Simulation summary

MS2 predicts that PtCoGeSi(100) surface (#4) (slab thickness = 9.6 Å) has a work function φ of 4.7 eV. In experiments on the (10-10) surface of ZnO (P63mc), the electron affinity is 4.6 eV ((10-10) face). HSE06@PBE gives wurtzite ZnO(10-10) surface (slab thickness = 5.6 Å) an E_vac − E_CBM of 4.4 eV. In the lab, SnSSe (alloy, P-3m1) shows a band gap of 1.59 eV (nanostructure, diffuse reflectance). LDA predicts that P(Se) in SnSSe (#164) (-0.8% biaxial strain in the (0001) plane (indexed on the ordered cell), 1 in 8) (remark: doubtful: the moment doesn't fit the electron count, so bands are partly filled on this k-mesh) has a calculated largest Eg near the Fermi energy of 0.428 eV and a calculated occupied-unoccupied gap of 0.000 eV. HSEsol predicts that a vanadium-on-zinc substitution in Zn₂HgMgTe₄ (#115) (1 out of 8) (remark: doubtful) has a calculated largest Eg near the Fermi energy of 0.635 eV. PBE gives hexagonal NiS(11-20) surface (slab thickness = 3.4 Å) an average DOS within approximately ±0.4 eV of the Fermi level of 1.045 states/eV per atom. r²SCAN predicts that ordered Sc₀.₅Al₀.₅N (#8) has an a of 10.04 Å, a length of lattice vector b of 3.021 Å and a cell length c of 8.684 Å. PBE gives HfSiC₂(10-10) surface (#186) (slab thickness = 5.8 Å) a mean nearest-neighbour distance of 1.947 Å, a slab thickness between the outermost nuclei of 5.222 Å and a shortest interatomic contact of 1.787 Å. HSE06@PBE predicts that the (010) surface of GaAl4P4As (Cm) (7.9 Å film) has an E_vac − E_CBM of 4.0 eV. PBEsol gives NbVO₅ (#12) a ΔHf of -2.5 eV/atom. PBEsol predicts that ZnCdMgTe₃ (#186) has a ΔHf of -0.5 eV/atom. PBEsol gives In2BP2As (I-4m2) an average DOS within approximately ±0.4 eV of the Fermi level of 0.126 states/eV per atom. Experimentally, Ru (hcp, P63/mmc) has a work function of 4.71 eV (298 K). r²SCAN predicts that fcc Ru(111) surface (slab thickness = 6.6 Å) has a work function φ of 5.0 eV. PBEsol gives a neutral Na vacancy (next to 4 Bi and 4 Na) in Na3Bi (Fm-3m) (32-atom cell, Bi-rich) an energy of formation of 0.2 eV. PET-MAD-S 1.6 (machine-learned potential) predicts that V(Si)⁰ (next to 5 Ge, 4 Mo and 1 W) in MoWGe₂Si₂ (#99) (24-atom host supercell, chemical potentials taken from the elemental phases) has an energy of formation of 1.6 eV. Measurements on Cu (phase not stated) find a work function of 4.48 eV (mean of literature values, surface cleanliness less certain). PBE+D4 predicts that dhcp Cu(0001) surface (slab thickness = 14.7 Å) has a work function φ of 4.8 eV. PBE gives AlWN₂(11-20) surface (#156) (slab thickness = 7.5 Å) a mean nearest-neighbour distance of 1.891 Å, a slab thickness between the outermost nuclei of 6.175 Å and a shortest interatomic contact of 1.823 Å. PBE predicts that ordered Ga₀.₇₅Al₀.₂₅As(11-20) surface (#156) (slab thickness = 8.1 Å) has a mean nearest-neighbour distance of 2.461 Å, a slab thickness between the outermost nuclei of 6.548 Å and a shortest interatomic contact of 2.430 Å. PBEsol gives Brᵢ⁰ in InKBr₂ (#164) (36-atom host supercell, chemical potentials taken from the elemental phases) (remark: doubtful: it includes the strain energy of another functional's geometry) an energy of formation of -0.1 eV. PBEsol gives FeRuCe₂Si₂ (#115) a net magnetic moment μ of 0.1 Bohr magnetons per atom. optB86b-vdW predicts that Geᵢ⁰ in ordered Sn₀.₅Ge₀.₅S₂ (#156) (24 atoms/cell) has a net spin magnetic moment per cell of 0.016 μ_B and a highest spin magnetic moment among all atomic sites of 0.003 μ_B. As measured, the (110) surface of GaSb (F-43m) has an ionisation energy of 4.76 eV (single crystal, (110) face, photoelectric threshold). HSE06 predicts that the (110) surface of zinc-blende GaSb (F-43m) (6.5 Å film) has an ionization energy of 4.9 eV. WC predicts that an ultrathin sheet of WSSe (#164) (2-layer slab) has an E_vac − E_CBM of 4.3 eV. PBE predicts that CuLi₂O₂(010) surface (#71) (slab thickness = 3.7 Å) (remark: doubtful: it includes the strain energy of another functional's geometry) has a surface energy σ of 0.6 J/m^2. LDA predicts that AlSrGe(11-20) surface (#187) (slab thickness = 8.7 Å) (remark: doubtful: it includes the strain energy of another functional's geometry) has a surface energy σ of 1.0 J/m^2.